Simulation summary

* Ru3NiSi4 (ruthenium nickel silicide) (space group No. 6): PBEsol+SOC average DOS within approximately ±0.2 eV of the Fermi level 0.424 states/eV per atom
* Mn3Fe3Ni2 intermetallic (space group No. 99): SevenNet-0 (machine-learned potential) volume 10.8 A^3/atom
* ordered MoSe0.75Te1.25 (space group No. 6): PBE+D3(BJ) average DOS within approximately ±0.4 eV of the Fermi level 0.344 states/eV per atom
* Ta3WC4 (tantalum tungsten carbide) (space group No. 15), ε_[100] = +1.6%, uniaxial: r2SCAN average DOS within approximately ±0.4 eV of the Fermi level 0.308 states/eV per atom
* Ba3Ti2ZrO9 (barium titanium zirconium oxide) (space group No. 38): PBE (remark: doubtful) hole effective mass (harmonic mean over directions) 1.420 m₀
* Y2CuGa8 intermetallic (space group No. 123), ε_[100] = +0.5%, uniaxial: PBE average DOS within approximately ±0.4 eV of the Fermi level 0.386 states/eV per atom, total energy per atom referenced to zero strain 0.083 meV atom⁻¹, stress along the uniaxial loading direction (positive for tension) 0.399 GPa
* Zr5SiN8 (space group No. 166): PBEsol effective mass of electrons 0.33 m₀
* 2H-SiC (space group P63mc): LDA theoretical VBM–CBM gap 2.24 eV [measured: band gap 3.3 eV (2H, indirect)]
* Y2ScAlO6 (space group P-6m2), at 3 GPa: WC hole effective mass (harmonic mean over directions) 1.399 m₀
* TiBiFe2O6 (titanium bismuth iron oxide) (space group No. 146): PBE+U magnetization M 0.10 μB per atom
* Co4Al3Fe intermetallic (space group No. 229): LDA theoretical VBM–CBM gap 0.00 eV
* orthorhombic lanthanum tantalate, strained +1.5% in shear between [100] and [010]: r2SCAN total energy per atom referenced to zero strain 0.520 meV atom⁻¹, shear stress τ 0.871 GPa
* tetragonal TiRh, -1% equibiaxial strain in (110): PBE volume 14.8 A^3/atom [measured: unstrained TiRh (P4/mmm): volume 14.60 Å³/atom (diffraction)]
* ordered Si0.5Sn0.5 (space group No. 186), ε_[1-100] = +1%, uniaxial: GFN1-xTB (tight binding) (remark: without LO-TO splitting) top zone-centre optical mode 360 cm⁻¹
* ordered ReS1.5Se0.5 (space group No. 156): optB88-vdW average DOS within approximately ±0.2 eV of the Fermi level 0.943 states/eV per atom
* ordered Ga0.5Al0.5As (space group No. 156), +3% equibiaxial strain in (0001): GFN1-xTB (tight binding) total energy per atom referenced to zero strain 15.49 meV atom⁻¹, mean in-plane stress σ∥ (positive = tensile) 3.284 GPa